| formula | symmetry | theory | atomic volume [Å³ per atom] | lab value |
|---|---|---|---|---|
| La₂EuS₄ | I4̄2d | r²SCAN | 24.0 | - |
| Cs₃Ag₂PdBr₉ | P3̄m1 | r2SCAN+rVV10 | 30.4 | - |
| Rb3Mn4F12 | Im-3m | r2SCAN+U | 15.1 | - |
| CeNiIn | P6̄2m | r²SCAN | 21.2 | - |
| Ce₂InS₅ | Pbam | r²SCAN | 21.8 | - |
| Tl3La2CeSe6 | C2/m | r2SCAN+rVV10 | 31.5 | - |
| Mn₃FeB₄ | Pm | r²SCAN | 8.3 | - |
| C₂₆H₁₈N₄ | P1̄ | r2SCAN+rVV10 | 9.6 | volume 10.28 Å³/atom (299 K, diffraction) |
| Cs₃Cd₂SnF₉ | P3̄m1 | r²SCAN | 19.0 | - |
| CrMnZn | Imm2 | r²SCAN | 14.2 | - |
| K₂TiSnO₄ | Pmmn | r²SCAN | 17.7 | - |
| LaIrP | P2₁3 | r²SCAN | 20.9 | - |
| Cr₃Ni₆Rh₂ | P1̄ | r²SCAN | 11.8 | - |
| V₄C₃As | P6₃/mmc | r²SCAN | 10.3 | - |
| Ca2AcCuS4 | Cmcm | r²SCAN | 22.7 | - |
| YPSe₃S | P1̄ | r2SCAN+rVV10 | 26.1 | - |
| LaYPdAu | F4̄3m | r²SCAN | 24.1 | - |
| Sc6IrGa5 | Cmmm | r²SCAN | 18.2 | - |
| Rb₂Mo₉S₁₁ | R3̄c | r²SCAN | 21.0 | volume 20.64 Å³/atom (293 K, diffraction) |
| HfCu₅Zn₇ | Imm2 | r²SCAN | 13.5 | - |
| Rb₃Mn₂Cl₈ | C2/m | r2SCAN+U+rVV10 | 29.7 | - |
| ZrIrSn | P6̄2c | r²SCAN | 19.2 | ZrIrSn (P-62m): volume 18.88 Å³/atom (diffraction) |
| MnPdPtGa | I4̄m2 | r²SCAN | 14.7 | - |
| YPdZn₂ | Cmcm | r²SCAN | 18.1 | - |
| SrIrGe | P6̄m2 | r²SCAN | 23.7 | - |
| Rb3LiCd2H8 | P-3m1 | r²SCAN | 17.7 | - |
| ZnMnF5 | P21/c | r2SCAN+U | 12.3 | - |
| Y₂Ru₃ | Cmce | r²SCAN | 20.0 | - |
| CaLaPtAg | Amm2 | r²SCAN | 25.8 | - |
| Sr2Au4ZnGe3 | P-4m2 | r²SCAN | 21.3 | - |
| scheelite-type EuVO₄ | - | r²SCAN | 12.3 | - |
| Li₂SrSnBr₆ | C2/c | r2SCAN+rVV10 | 31.5 | - |